{"formula": "tetragonal UCoP2", "sg": "P4/nmm", "case": "+1% uniaxial strain along [001]", "xc": "PBEsol", "magnetic moment [μB per atom]": 0.43}
{"formula": "monoclinic C5H8NO3PS", "sg": "P2_1/c", "case": "at 1.5 GPa", "xc": "r2SCAN+D3(BJ)", "remark": "without LO-TO splitting", "highest zone-center phonon [cm⁻¹]": 3228}
{"formula": "orthorhombic Gd3Cd7", "sg": "Cmmm", "xc": "PBEsol", "lowest optical phonon at the zone centre (negative if imaginary) [cm⁻¹]": 44.90}
{"formula": "triclinic C16H10O4S10", "sg": "P-1", "case": "at 1 GPa", "observed": "C16H10O4S10 (P-1) at ambient pressure: volume = 13.41 Å³/atom (110 K, diffraction)", "xc": "r2SCAN+D3(BJ)", "volume [Å³ per atom]": 12.4}
{"formula": "trigonal InGa5P2Sb4", "sg": "P3m1", "xc": "PET-MAD-S 1.6+D3(BJ) (machine-learned potential)", "volume [Å³ per atom]": 26.4}
{"formula": "orthorhombic Tl2MgFCl3", "sg": "Immm", "xc": "r2SCAN+rVV10", "hole mass (harmonic mean over directions) [m_e]": 0.659}
{"formula": "tetragonal CaCdMo2O8", "sg": "I-4", "xc": "PBEsol", "elastic Debye temperature [K]": 342.6}
{"formula": "tetragonal ordered Ga0.8Al0.2As", "sg": "I-4", "case": "+0.5% biaxial strain in the (001) plane", "xc": "PBEsol", "remark": "without LO-TO splitting", "highest zone-center phonon [cm⁻¹]": 343}